Crystal, Space group, Case, Functional, Result, measured
tantalum telluride (Ta2Te3), "C2/m, #12", -, optB86b-vdW, volume 26.2 Å³/atom, volume = 25.83 Å³/atom (diffraction)
silver cadmium gallium telluride (AgCd2GaTe4), "I-42m, #121", -, r2SCAN+rVV10, magnetic moment 0.00 μB/atom, -
GdB, R-3m, -, DFT-r2SCAN, density 7.95 g/cm³; energy above competing phases 51 meV/atom; cohesive energy 5.48 eV/atom; states at Fermi level 0.34 per eV per atom, -
O2Sc2Se, "P6_3/mmc, #194", -, DFT-r2SCAN, shear modulus 72 GPa; Young's modulus 183 GPa, -
pyrochlore Lu2O7V2, -, bands: r2scan, constrained RPA (on r2SCAN's bands without spin), repulsion U in the frontier d bands by constrained RPA 3.4 eV; Hund's coupling J in the frontier d bands by constrained RPA 0.45 eV; ratio U/W of the frontier d bands by constrained RPA 2.51; ratio of the cost of moving an electron between two ions to its orbitals' spread by hopping 2.45, -
calcium lead antimonide (CaPb2Sb2), "R-3m, #166", -, r2SCAN+rVV10, density 7.08 g/cm³; energy above competing phases -43 meV/atom; cohesive energy 3.30 eV/atom; states at Fermi level 0.04 per eV per atom, -
BNa3P2, "P2_1/c, #14", -, HSE06+D3, formation energy -0.38 eV/atom, -
cadmium beryllium oxide (CdBeO2), "I-42d, #122", -, DFT-r2SCAN, density 6.15 g/cm³; energy above competing phases 108 meV/atom; cohesive energy 4.65 eV/atom, -